First-principles data

- AgS2 (space group Fmmm), Cd dopant on an Ag site (Cd_Ag), 1 in 10: HSE06+D3(BJ) electronic DOS in a window of about ±0.4 eV centered on the Fermi energy 0.142 states/eV per atom
- magnesium orthosilicate (space group Fd-3m), Cd dopant on a Si site (Cd_Si), 12.5% Cd: hybrid DFT (HSE06) calculated largest E_g near the Fermi energy 5.367 eV, calculated occupied-unoccupied gap 0.667 eV, cell spin magnetic moment 2 μB, max. atomic spin moment m_s 0.330 μB [experimental value: undoped Mg2SiO4 (Pnma): optical gap 8.4 eV (optical absorption and reflectivity)]